[DFT-PBEsol] C4RuSc3 (space group Immm, No. 71): lattice constant a = 3.283 Å, lattice constant b = 4.465 Å, lattice constant c = 12.27 Å, density = 5.246 g/cm³, mean distance to the nearest neighbour = 1.871 Å [lab value: a = 3.311, b = 4.489, c = 12.385 Å (293 K, diffraction, on the paper's own axes)]
[DFT-PBE] Sc2SeTe2, two-dimensional (2D) nanosheet (remark: without LO-TO splitting): highest zone-center phonon frequency = 253 cm⁻¹